Calculated properties

We ran DFT (PBE) on Mg3SbBi (P3m1) (+1.6% biaxial strain in the (0001) plane, other dimensions held) and found that its total energy per atom referenced to zero strain is 4.466 meV/atom and its average in-plane normal stress (+ tensile, − compressive) is 1.492 GPa.

When cubic NiCu3 (Pm-3m, no. 221) (on the lattice of PtCu3) is calculated with EAM (force field), the lowest optical-branch frequency at the BZ center (negative for an imaginary mode) is 169.1 cm-1.

We ran DFT (PBEsol) on monoclinic PtNi3Al4 (Pm, no. 6) and found that its V/N is 12.6 Å³ per atom.

We ran r2SCAN meta-GGA on tetragonal Ru2Co5Ni (P4/mmm, no. 123) and found that its DOS near EF (about ±0.2 eV) is 1.073 states/eV per atom, its spin polarization near EF is -33.38 % and its highest spin moment of any atom is 1.910 Bohr magnetons.

When a sheet of Ta2Nb2OSe7 is calculated with DFT (PBE) (remark: doubtful), the electron work function is 4.84 eV.

When cubic Ga4C (P-43m, no. 215) is calculated with rev-vdW-DF2, the ρ is 5.904 g/cm^3, the mean nearest-neighbour (NN) spacing is 2.055 Å, the lattice parameter a is 4.341 Å and the ⟨dNN⟩ (C site, 4-fold coordination) is 2.055 Å.

When tetragonal AgTlI2 (I4/mcm, no. 140) is calculated with DFT (PBEsol), the V/N is 31.9 Å³ per atom. Experiment gives AgTlI2 (I4/mcm) a volume of 33.30 Å³/atom (diffraction).

We ran DFT (PBEsol) on Sc2Ti2O7 (C2/m) (+1.5% biaxial strain in the (010) plane, other dimensions held) (remark: doubtful) and found that its average electron effective mass is 2.89 mₑ.

When CuAu-ordered GaSb0.5As0.5 (P-4m2, no. 115) (+1.6% biaxial strain in the (110) plane, other dimensions held) is calculated with RPBE, the calculated energy band gap is 0.00 eV. In the lab, unstrained GaSb0.5As0.5 (alloy, F-43m) shows a band gap of 0.81 eV.

We ran DFT (PBEsol) on Ga6AlAs7 (R3m) (-3% uniaxial strain along [1-100]) and found that its mean transverse normal strain is 0.747 %.

When LiNiAl2 (Fm-3m) (at 2 GPa) is calculated with MS2, the V/N is 12.3 Å³ per atom.

When rhombohedral Bi2S3 (bismuth sulfide) (R-3m, no. 166) is calculated with PBE+D3, the V/N is 26.1 Å³ per atom. Experimentally, Bi2S3 (Pnma) has a volume of 25.36 Å³/atom (diffraction).

When hexagonal AlNbSe2Te2 (P-6m2, no. 187) is calculated with rev-vdW-DF2, the V/N is 23.9 Å³ per atom.

We ran DFT (PBE) on MoWRu4Co2 (P-6m2) (-1% biaxial strain in the (0001) plane) and found that its out-of-plane strain normal to (0001) is 0.695 %.

When orthorhombic SnWO5 (Pmn2_1, no. 31) is calculated with r2SCAN meta-GGA, the lattice parameter a is 3.802 Å, the unit cell dimension b is 3.871 Å, the c lattice constant is 13.38 Å, the ρ is 6.455 g/cm^3, the mean nearest-neighbour (NN) spacing is 1.882 Å and the minimum distance from Sn to its nearest neighbors is 1.934 Å.

When cubic La3AlC (Pm-3m, no. 221) is calculated with DFT (PBEsol), the B0 is 60 GPa.

We ran r2SCAN meta-GGA on AgFeS2O8 (C2/m) and found that its magnetic moment is 0.00 μB/atom.

When BaBiO2Cl (Cmcm) (-2% biaxial strain in the (001) plane) is calculated with DFT-LDA, the lowest optical-branch frequency at the BZ center (negative for an imaginary mode) is 79.53 cm-1.

We ran DFT (PBE) on monoclinic NaFeSn2O6 (C2/c, no. 15) (spins ferromagnetic) and found that its calculated energy band gap is 0.76 eV.

When monoclinic ordered In0.5Ga0.25Al0.25P (Cm, no. 8) (-1% biaxial strain in the (001) plane) is calculated with GFN1-xTB (tight binding), the total energy per atom referenced to zero strain is 1.681 meV/atom and the average in-plane normal stress (+ tensile, − compressive) is -1.127 GPa.

We ran LAK on cubic Mg2VO4 (Fd-3m, no. 227) (spins alternating (001) planes) and found that its highest spin moment of any atom is 1.007 Bohr magnetons.

When Ag2TaNbO6 (R3) is calculated with MACE-MPA-0 (machine-learned potential), the Voigt–Reuss–Hill shear modulus is 39.13 GPa, the VRH Young's modulus is 106.2 GPa, the C11 is 201.9 GPa, the C12 is 103.2 GPa, the C13 is 82.69 GPa and the C33 is 177.0 GPa.

When tetragonal AlCu (P4/mmm, no. 123) is calculated with PBE+rVV10L, the V/N is 13.5 Å³ per atom. Experimentally, AlCu (C2/m) has a volume of 14.03 Å³/atom (diffraction).

When V6GeAl (Pm-3) is calculated with DFT (PBEsol), the DOS near EF (about ±0.2 eV) is 1.675 states/eV per atom, the spin polarization near EF is -5.45 % and the highest spin moment of any atom is 0.148 Bohr magnetons.